Calculated properties

When rhombohedral InAlSb2 (space group R3m) (uniaxially strained by -3% along [0001]) is calculated with DFT (PBEsol), the calculated direct band gap is 0.337 eV.

We ran DFT (PBE) on CaCu2O2 (space group I41/amd) (+0.75% shear strain between [110] and [001]) and found that its ⟨dNN⟩ is 1.941 Å.

We ran MACE-MPA-0 (machine-learned potential) on tetragonal RuNiAl2 (space group P4/mmm) ((001) in-plane biaxial strain of +1.6%, no out-of-plane cell relaxation) (remark: without LO-TO splitting) and found that its ω_max(Γ) is 362 cm⁻¹.

When B1 ZnO is calculated with MACE-MPA-0 (machine-learned potential), the Hill shear modulus is 67.05 GPa, the modulus of elasticity (Hill average) is 179.2 GPa, the elastic stiffness constant C11 is 241.7 GPa, the elastic stiffness constant C12 is 153.1 GPa and the elastic stiffness constant C44 is 88.50 GPa. As measured, ZnO (P63mc) has a shear modulus of 45.6 GPa (polycrystal, 298 K, density 5700 kg/m3, read from graph). As measured, ZnO (wurtzite, P63mc) has a Young's modulus of 126 GPa (Voigt average from measured single-crystal stiffnesses).

We ran DFT (LDA) on In3PAs2 (space group I-4m2) and found that its formation energy from the elements is -0.21 eV atom⁻¹.

When cubic Sr3SbCl3 (space group Pm-3m) is calculated with DFT (PBEsol), the bulk modulus K is 30 GPa.

We ran DFT (PBE) on CaZrPd4P4 (space group C2/m) (-0.5% biaxial strain in the (100) plane) and found that its mean density of states in a window of roughly ±0.2 eV centred on EF is 0.345 states/eV per atom, its strain energy is 0.390 meV per atom and its ⟨σ∥⟩ (tension positive) is -0.697 GPa.

When hexagonal MgY2GeS6 (space group P-6m2) (P = 2 GPa) is calculated with PET-MAD-S 1.6 (machine-learned potential), the volume is 22.8 A^3/atom.

We ran HSE06@PBE on monoclinic Sn2Ge3Te5 (space group C2/m) and found that its calculated Eg is 0.43 eV.

When tetragonal PbTiO3 (uniaxially strained by -1.5% along [110]) is calculated with DFT (PBE), the volume is 14.1 A^3/atom. In experiments on unstrained PbTiO3 (P4mm), the volume is 12.68 Å³/atom (298 K, diffraction).

When melilite-type Ba2ZnGe2O7 is calculated with DFT (r2SCAN), the effective mass of electrons is 0.39 m0.

We ran PET-MAD-S 1.6 (machine-learned potential) on orthorhombic Cs2SnAs2 (space group Ibam) and found that its formation energy from the elements is -0.58 eV atom⁻¹.

We ran PBE+U on orthorhombic Ba2PbTi3O9 (space group Cmm2) (remark: doubtful: this method may have relaxed the cell to another structure than the given one) and found that its calculated Eg is 2.11 eV.

We ran PET-OMAD-S (machine-learned potential) on trigonal TaNbS2Se2 (space group P3m1) (remark: doubtful: it includes the strain energy of another functional's geometry) and found that its formation energy from the elements is -0.99 eV atom⁻¹.

We ran PBE+U on orthorhombic CaFeBO4 (space group Ccc2) and found that its volume is 14.1 A^3/atom.

We ran PW91 on a free-standing 2D crystal of PbSn3O4 (remark: doubtful) and found that its electron affinity is 2.08 eV.

We ran DFT (LDA) on Li2CuO2 (space group Imm2) (remark: doubtful) and found that its mean density of states in a window of roughly ±0.4 eV centred on EF is 0.486 states/eV per atom and its largest single-site spin moment (m_max) is 0.504 μB. Experiment gives Li2CuO2 (Immm) an ordered moment of 0.96 μB (for Cu, with the whole moment ascribed to copper, at 1.5 K, by neutron diffraction, on a powder).

When layered perovskite KLaTiO4 ((001)-plane biaxial strain: -2%) is calculated with DFT (PBEsol), the strain energy is 6.310 meV per atom and the ⟨σ∥⟩ (tension positive) is -3.518 GPa.

When tetragonal Ca2ZrTiO6 (space group P4/mmm) is calculated with DFT (PBEsol), the elastic stiffness constant C33 is 352.1 GPa and the elastic stiffness constant C44 is 76.11 GPa.

When VInO3 (space group R3c) is calculated with CHGNet 0.3.0 (machine-learned potential), the elastic stiffness constant C11 is 136.9 GPa, the elastic stiffness constant C12 is 234.2 GPa, the elastic stiffness constant C13 is 117.0 GPa, the elastic stiffness constant C33 is 157.7 GPa and the elastic stiffness constant C44 is -21.78 GPa.

When tetragonal MoO2 (uniaxially strained by +3.6% along [001]) is calculated with DFT (PBE), the largest single-site spin moment (m_max) is 1.139 μB, the strain energy is 15.29 meV per atom and the stress along the uniaxial loading direction (positive for tension) is 12.12 GPa.

We ran DFT (LDA) on orthorhombic In3Al2P5 (space group Imm2) and found that its calculated direct band gap is 1.339 eV. In the lab, In3Al2P5 (alloy, P63mc) shows a band gap of 2.23 eV (nanostructure, 300 K, photoluminescence).

We ran MACE-MPA-0 (machine-learned potential) on monoclinic Al3PAsSb (space group Cm) and found that its formation energy from the elements is -0.40 eV atom⁻¹.

When Pb2TiMnO6 (space group P4/mmm) (-1.6% uniaxial strain along [110]) is calculated with DFT (LDA), the calculated Eg is 0.00 eV.

When cubic KTaO3 ((001) in-plane biaxial strain of +1.6%, no out-of-plane cell relaxation) is calculated with DFT (PBE), the calculated Eg is 2.11 eV. Measurements on unstrained KTaO3 (perovskite, Pm-3m) find a band gap of 3.6 eV.

When orthorhombic GeAs2S2Te2 (space group Imm2) is calculated with DFT (PBEsol), the volume is 23.8 A^3/atom.

When tetragonal In2AlPSb2 (space group I-4m2) is calculated with DFT (PBEsol) (remark: without LO-TO splitting), the ω_max(Γ) is 326 cm⁻¹.

We ran DFT (LDA) on tetragonal RuNi (space group P4/mmm) (constrained to the RuIr lattice) and found that its mean density of states in a window of roughly ±0.2 eV centred on EF is 1.643 states/eV per atom, its mean carrier speed at the Fermi energy is 3.224 10⁵ m/s and its largest single-site spin moment (m_max) is 0.000 μB.

When hexagonal CdIn2SnO6 (space group P-6m2) is calculated with DFT (r2SCAN), the volume is 13.8 A^3/atom.

We ran DFT (PBEsol) on cubic Sc2FeSe4 (space group Fd-3m) and found that its net spin moment is 0.57 μ_B/atom.

When monoclinic Li2TaNbO6 (space group C2/c) is calculated with MACE-MPA-0 (machine-learned potential), the formation energy from the elements is -2.71 eV atom⁻¹.

When rhombohedral SrTiO3 (space group R3m) is calculated with DFT (r2SCAN), the volume is 12.0 A^3/atom. As measured, SrTiO3 (Pm-3m) has a volume of 11.91 Å³/atom (diffraction).